First-principles data

formula & symmetry & system & method & remark & result & expt. \\
\hline
Ag13In3 & Amm2 & +2% uniaxial strain along [100], other dimensions held & r²SCAN & - & mean distance to the closest neighbouring atom 2.897 Å; shortest In–neighbor distance in the first coordination shell 2.881 Å; longest center-to-vertex distance in the In coordination polyhedron 3.173 Å & - \\
In$_2$B$_3$N$_5$ & I-4m2 & at p = 8 GPa & r²SCAN & - & CBM effective mass 0.25 mₑ & - \\
Co$_4$Ga & I4/m & - & HSE & - & magnetic moment 1.3 μB/atom & - \\
CsIBr & Cm & - & HSE & doubtful & direction-averaged hole mass m$_h$ (harmonic mean) 0.382 mₑ & - \\
SrLaZn2Si2 & Pmma & - & PET-OMat-S (machine-learned potential) & - & E − E(P-3m1 ordering) 21.28 meV atom⁻¹ & - \\
WIr$_2$Ga & P4/mmm & - & HSE & - & electronic DOS in a window of about ±0.2 eV centered on the Fermi energy 0.198 states/eV per atom; average Fermi velocity 10.27 10⁵ m/s & - \\
Ta$_3$Cd$_2$ & I4/mmm & - & SCAN & doubtful: it includes the strain energy of another functional's geometry & formation energy 0.2 eV/atom & - \\
Pd2AuTe6 & P-31m & -1.2% biaxial strain in the (0001) plane & GGA-PBEsol & - & volume 24 Å^3/atom & - \\
GaAl$_4$B$_3$Sb$_8$ & Cm & - & r²SCAN & - & volume 25 Å^3/atom & - \\
ErPO4 & I41/amd & - & HISS & doubtful: the run may have ended in a false, metastable or unconverged electronic or spin state & calculated VBM–CBM gap 0.0 eV & - \\
Fe$_2$MnPd & Fm-3m & - & rVV10 & - & volume 13 Å^3/atom & - \\
B$_4$AlP$_3$As$_2$ & Imm2 & - & r²SCAN & - & calculated VBM–CBM gap 0.9 eV & - \\
TaTiRu$_{10}$ & Pmmm & - & r²SCAN & - & crystallographic density D$_x$ 12.10 g/cc; mean distance to the closest neighbouring atom 2.631 Å; lattice parameter a 3.794 Å; b-axis lattice constant 3.814 Å; unit cell dimension c 11.76 Å; average distance from the Ru site to its 12 nearest neighbors 2.710 Å & - \\
B$_4$P$_2$NSb & P3m1 & - & r²SCAN & - & spectral reflectance at 589 nm 21.28 %; refractive index at 589 nm 2.664; extinction coefficient at 589 nm 0.334; refractive index at 193 nm 3.331; extinction coefficient at 193 nm 2.981 & - \\
Sn$_3$SeTe$_2$ & I4/mmm & at p = 3 GPa & r²SCAN & - & lattice parameter a 4.347 Å; unit cell dimension c 18.40 Å; crystallographic density D$_x$ 6.593 g/cc; mean distance to the closest neighbouring atom 3.011 Å; shortest Sn–neighbor distance in the first coordination shell 2.946 Å; longest center-to-vertex distance in the Sn coordination polyhedron 3.150 Å & - \\
ordered AlAs$_{0.5}$Sb$_{0.5}$ & R3m & - & LAK & - & calculated VBM–CBM gap 1.3 eV & - \\
Ti2Nb3Cu5 & P4/mmm & - & GGA-PBEsol & - & electronic DOS in a window of about ±0.2 eV centered on the Fermi energy 0.970 states/eV per atom & - \\
HfZr3Si8 & Cm & Imm2 order & HSE & - & electronic DOS in a window of about ±0.4 eV centered on the Fermi energy 0.224 states/eV per atom & - \\
C6H2Br4 & P21/c & - & rVV10 & - & formation energy -0.1 eV/atom & - \\
Cs$_4$Tl$_4$Te$_4$SeS & P-1 & -2.25% (001) biaxial strain, out-of-plane dimension fixed & GGA-PBEsol & - & strain energy 4.699 meV atom⁻¹; average in-plane stress (tensile positive) -0.833 GPa & - \\
Pb$_2$SnZnSe$_4$ & P4/mmm & - & PET-MAD-S 1.6 (machine-learned potential) & - & lowest zone-center optical phonon frequency (negative if imaginary) -124.5 1/cm & - \\
Sc$_2$FeAl$_4$Ga$_2$ & I4/mmm & - & vdW-DF-cx & - & volume 17 Å^3/atom & - \\
C$_{18}$H$_{12}$CuS$_{12}$ & P-1 & - & r2SCAN+D3(BJ) & - & volume 12 Å^3/atom & volume = 12.90 Å³/atom (293 K, diffraction) \\
PbGe$_3$S$_4$ & Pmmm & - & GGA-PBEsol & - & crystallographic density D$_x$ 5.517 g/cc; mean distance to the closest neighbouring atom 2.691 Å; lattice parameter a 3.865 Å; b-axis lattice constant 5.518 Å; unit cell dimension c 7.810 Å; average distance from the Pb site to its 6 nearest neighbors 2.835 Å & - \\